First-principles data

| Crystal | Space group | Case | Functional | Result | experimental value |
|---|---|---|---|---|---|
| W4VN5 | I4/m | at 3 GPa | PBEsol | unit-cell parameter a 6.828 angstrom; c lattice constant 4.218 angstrom; ρ_calc 14.46 g cm⁻³; mean nearest-neighbor separation 2.095 angstrom; shortest W–neighbor distance in the first coordination shell 2.130 angstrom; largest W–ligand distance in the first coordination shell 2.304 angstrom | - |
| IrAgGa₆ | P-6m2 | external pressure of 6 GPa | PBEsol | unit-cell parameter a 4.361 angstrom; c lattice constant 7.885 angstrom; ρ_calc 9.187 g cm⁻³; mean nearest-neighbor separation 2.549 angstrom; shortest Ir–neighbor distance in the first coordination shell 2.518 angstrom; largest Ir–ligand distance in the first coordination shell 2.840 angstrom | - |
| Ba₄Hf₂ZrTiO₁₂ | I4mm | - | PBE | unit-cell parameter a 8.336 angstrom; c lattice constant 8.351 angstrom; ρ_calc 7.081 g cm⁻³; mean nearest-neighbor separation 2.221 angstrom; shortest Ti–neighbor distance in the first coordination shell 1.924 angstrom; largest Ti–ligand distance in the first coordination shell 2.124 angstrom | - |
| PdSeS | Pca2₁ | - | PBEsol | unit-cell parameter a 5.618 angstrom; c lattice constant 5.710 angstrom; ρ_calc 6.079 g cm⁻³; mean nearest-neighbor separation 2.277 angstrom; shortest Pd–neighbor distance in the first coordination shell 2.326 angstrom; largest Pd–ligand distance in the first coordination shell 2.447 angstrom | - |
| ZrSnSe₄ | P-3m1 | - | PBE+D3(BJ) | unit-cell parameter a 3.788 angstrom; c lattice constant 12.08 angstrom; ρ_calc 5.817 g cm⁻³; mean nearest-neighbor separation 2.706 angstrom | - |
| LuScTa₂O₈ | P2 | - | PBE | unit-cell parameter a 4.937 angstrom; unit cell dimension b 5.791 angstrom; c lattice constant 5.216 angstrom; ρ_calc 7.910 g cm⁻³; mean nearest-neighbor separation 1.978 angstrom; angle between the a and c axes of the conventional cell 92.23 ° | - |
| BaCuP | P6₃/mmc | uniaxial strain ε = -0.5% along [0001] | LDA | unit-cell parameter a 4.096 angstrom; c lattice constant 9.106 angstrom; ρ_calc 5.821 g cm⁻³; mean nearest-neighbor separation 2.670 angstrom; shortest Ba–neighbor distance in the first coordination shell 3.282 angstrom; largest Ba–ligand distance in the first coordination shell 3.282 angstrom | unstrained BaCuP (P63/mmc): a = 4.239 Å (X-ray diffraction) |
| InGa₃Te₄ | P3m1 | - | PBE+D3(BJ) | unit-cell parameter a 4.138 angstrom; c lattice constant 16.79 angstrom; ρ_calc 5.564 g cm⁻³; mean nearest-neighbor separation 2.629 angstrom; shortest In–neighbor distance in the first coordination shell 2.614 angstrom; largest In–ligand distance in the first coordination shell 2.819 angstrom | - |